| Formula | Space group | Case | Theory | Remark | Result | experiment |
|---|---|---|---|---|---|---|
| CrNbO3 | R-3c | - | DFT-LDA | - | magnetic moment 0.91 μB/atom | - |
| C15 NpRu2 | - | - | GGA-PBEsol | - | density of states within about 0.2 eV of the Fermi level 2.383 states/eV per atom; spin polarisation near the Fermi level 50.09 %; largest spin moment on one atom 3.138 μB | - |
| Mg2SiGeO6 | P1 | +1.5% uniaxial strain along [001] | GGA-PBEsol | doubtful: it relaxed to a cell whose proportions differ from the given one's by over 8% | volume 10.7 Å³/atom | - |
| Cu2InSn | Cmmm | - | PET-OMat-S (machine-learned potential) | doubtful: it relaxed to a cell whose proportions differ from the given one's by over 8% | volume 18.3 Å³/atom | - |
| In3Se2S | P3m1 | at 1.5 GPa | HSE06+D3 | - | volume 27.3 Å³/atom | - |
| PtNi | Pmmn | -1% uniaxial strain along [001] | GGA-PBEsol | - | density of states within about 0.2 eV of the Fermi level 1.500 states/eV per atom; spin polarisation near the Fermi level -56.25 %; largest spin moment on one atom 0.731 μB; magnetocrystalline anisotropy (positive for an easy axis) 0.587 meV/atom; magnetocrystalline anisotropy per volume (positive for an easy axis) 7.292 MJ/m³; orbital moment of the most magnetic element 0.023 μB | unstrained Ni0.5Pt0.5 (alloy, Fm-3m): ordered moment = 0.28 μB (for Ni, magnetic diffuse neutron scattering) |
| Ge8H26Al2N4 | P-1 | - | r2SCAN+rVV10 | - | density 2.416 g/cm³; mean distance to the nearest neighbour 1.566 Å; lattice constant a 7.187 Å; lattice constant b 7.355 Å; lattice constant c 9.894 Å; mean distance from the Ge site to its 3 nearest neighbours 1.527 Å | - |
| cyclohexasulfur (sulphur) | - | +1.5% biaxial strain in the (0001) plane | r²SCAN | - | calculated band gap 2.44 eV | unstrained S (orthorhombic, Fddd): band gap = 2.6 eV |
| SbAs7O12 | P1 | - | SevenNet-0+D3(BJ) (machine-learned potential) | - | volume 15.7 Å³/atom | - |
| Hg3TeSe2 | Cmc21 | - | PET-OMat-S (machine-learned potential) | - | volume 32.8 Å³/atom | - |
| GaAl3BAs5 | R3m | R3m order with 29% unlike pairs | GGA-PBEsol | - | volume 21.1 Å³/atom | - |
| lanthanum orthovanadate (LaVO4) | I4_1/a | - | HSE | - | volume 13.4 Å³/atom | LaVO4 (P21/c): volume = 13.91 Å³/atom (diffraction) |